Simulation summary

formula & space group & case & method & theoretical band gap [eV] & measured \\
\hline
Ti$_{2}$Te & #12 & - & SCAN+rVV10 & 0.0 & - \\
PbGe$_{3}$Se$_{2}$Te$_{2}$ & #42 & - & HISS & 0.6 & - \\
orthorhombic tridymite (SiO2) & C2221 & +3.6% shear strain between [001] and [100] & HSE & 7.4 & unstrained SiO2 (phase not stated): band gap = 9.0 eV (300 K) \\
AuPdTi & #107 & uniaxial strain ∥ [110]: -3%, transverse dimensions constant & r²SCAN+rVV10 & 0.0 & - \\
W & P63/mmc & - & HSE & 0.0 & W (phase not stated): band gap = 0 eV (a metal, no gap) \\
Sn$_{2}$ZrHfS$_{8}$ & #10 & +2.25% shear, axes [100] and [010] & PBEsol0 & 1.6 & - \\
Rh2Ga2Sn & P-3m1 & - & HISS & 0.0 & - \\
C$_{8}$H$_{4}$I$_{2}$O$_{2}$ & #15 & in the unit cell of C$_{8}$H$_{4}$Br$_{2}$O$_{2}$ & DD-r²SCANH+SOC & 5.4 & - \\
Pb$_{3}$O$_{4}$ (red lead) & #55 & uniaxial strain ∥ [100]: +1% & HSEsol+SOC & 2.0 & unstrained Pb3O4 (red lead, P42/mbc): band gap = 2.14 eV \\
ordered MoSe$_{0.25}$Te$_{1.75}$ & #156 & (0001) plane strained biaxially by -3.6%, remaining dimensions unchanged & PBE0@PBE & 1.6 & - \\
Al$_{3}$Ga$_{2}$BAs$_{6}$ & #8 & - & AM05 & 0.6 & - \\
Al$_{3}$Ni$_{2}$Ce & #191 & - & HSE & 0.0 & band gap = 0 eV (metallic, no gap) \\